compound, space group, method, result, experiment
Ti2NiB2, Cmmm, r2SCAN, mean Bader basin volume (Ti) 9.0 Å³; mean Bader basin volume (Ni) 15.1 Å³; mean Bader basin volume (B) 9.6 Å³, -
La3Rh7P2, Cmmm, r2SCAN, permittivity at 633 nm (ε1) 0.19; permittivity at 633 nm (ε2) 27, -
Zn2GaAl9, P4/mmm, r2SCAN, reflectance (450 nm) 90 %; reflectance (550 nm) 88 %; reflectance (633 nm) 85 %; reflectance (650 nm) 83 %, -
Ag2BiInS4, "Pmn2_1, #31", r2SCAN+rVV10, distance to the next valence band 0.06 eV, -
Sr4PdAg2, C2/m, r2SCAN, volume 34.9 Å³/atom, -
BeGa2S4, "I-42m, #121", r2SCAN + SOC, valence split off energy 0.082 eV; valence spin splitting 0.00 meV; conduction spin splitting 0.00 meV, -
Mn3FeO8, "P6_3mc, #186", HSE06, sizes of the largest moments within atomic spheres (Fe) 4.00 μB; sizes of the largest moments within atomic spheres (Mn) 2.65 μB; sizes of the largest moments within atomic spheres (O) 0.20 μB, -
CsBaNbS4, P21/m, r2SCAN+rVV10, formation energy -1.71 eV/atom, -
FrCuCl2, "Cmcm, #63", r2SCAN+rVV10, calculated least direct gap 2.29 eV; calculated band gap with spin-orbit coupling 2.25 eV; calculated least direct gap with spin-orbit coupling 2.25 eV, -
BiPtS, "P2_13, #198", r2SCAN, nearest neighbours (Pt–S) 2.55 Å; nearest neighbours (Bi–S) 2.67 Å, -
CaLa3Zn3, "Cmmm, #65", r2SCAN, mean Bader basin volume (Ca) 17.9 Å³; mean Bader basin volume (La) 29.2 Å³; mean Bader basin volume (Zn) 30.5 Å³, -
Ca2MgZn6, "P-3m1, #164", r2SCAN, colour CIELAB (L*) 92; colour CIELAB (a*) -1; colour CIELAB (b*) 7; colour CIELAB (C*) 7, -
C24H24MnN6O8S2, "P-1, #2", r2SCAN+rVV10, electron mass (at 12° from [101]) 4.0 m_e; electron mass (at 30° from [1−10]) 12 m_e; electron mass (at 6° from [110]) 15 m_e, -
Ca2Ni2Ge3, "Cmcm, #63", r2SCAN, colour CIELAB (L*) 70; colour CIELAB (a*) 2; colour CIELAB (b*) 0.00; colour CIELAB (C*) 2, -
Mn24Al5, "I-43m, #217", r2SCAN, log moment slope with log volume 1.27; hydrostatic bulk modulus 72.7 GPa, -
Ba2GaSn, "P2_1/m, #11", r2SCAN, formation energy -0.68 eV/atom, -
Hf3MoFe8, "R3m, #160", r2SCAN, plasma frequency 2.91 eV; rms Fermi velocity 2.93 ×10⁵ m/s; resistivity times mean free path 18.0 ×10⁻¹⁶ Ω m²; lowest plasma frequency 2.85 eV; highest plasma frequency 3.04 eV; resistivity times mean free path along best axis 16.5 ×10⁻¹⁶ Ω m², -
Ru2InSn, "P4/mmm, #123", r2SCAN, mean Bader charge (Ru) -0.65 e; mean Bader charge (In) 0.61 e; mean Bader charge (Sn) 0.69 e, -
V4MnRu, P4/mmm, r2SCAN, "electrons per atom (filled shells, V 3d) 3.9; band centre from the Fermi level (filled shells, V 3d) -1.93 eV; electrons per atom (filled shells, Mn 3d) 5.8; band centre from the Fermi level (filled shells, Mn 3d) -2.37 eV; electrons per atom (filled shells, Ru 4d) 7.3; band centre from the Fermi level (filled shells, Ru 4d) -3.40 eV", -
NdRh2B2C, "I4/mmm, #139", r2SCAN, states at the Fermi level per eV per atom of its element (Nd 5d) 0.28; states at the Fermi level per eV per atom of its element (Rh 4d) 0.44; states at the Fermi level per eV per atom of its element (B 2p) 0.17; states at the Fermi level per eV per atom of its element (C 2p) 0.29, -
C4H14Ga2N2Se5, "C2/c, #15", r2SCAN+rVV10, volume 12.9 Å³/atom, "volume = 13.22 Å³/atom (293 K, diffraction)"
Ba2ZnP2, "Cmc2_1, #36", r2SCAN+rVV10, distance to the next valence band 0.41 eV, -
Li2SnF6, P-31m, r2SCAN, volume 10.6 Å³/atom, -
La2Pt2GeAs, "P-6m2, #187", r2SCAN, states at the Fermi level per eV per atom of its element (As 4p) 0.22, -